Sc2CuBe3 (space group R-3m); r²SCAN; average volume per atom 13.3 Å^3/atom
CdLi2F4 (space group Cmmm, no. 65); r²SCAN; average volume per atom 12.1 Å^3/atom
InLaLi2 (space group Fm-3m, no. 225); r²SCAN; average volume per atom 22.6 Å^3/atom
Sn7P4Br4 (space group C2/m); r²SCAN; average volume per atom 31.2 Å^3/atom
AuLiS (space group Cmme, no. 67); vdW-DF-cx; average volume per atom 18.8 Å^3/atom; vs lab value: AuLiS (Fddd): volume = 18.69 Å³/atom (153 K, diffraction)
BaZn2N2 (space group P-3m1); r²SCAN; average volume per atom 14.7 Å^3/atom
Ce2Ba3O7 (space group Cmc21, no. 36); r²SCAN; average volume per atom 18.2 Å^3/atom
FeOCl-type TiNBr; rev-vdW-DF2; average volume per atom 18.4 Å^3/atom; vs lab value: volume = 18.26 Å³/atom (diffraction)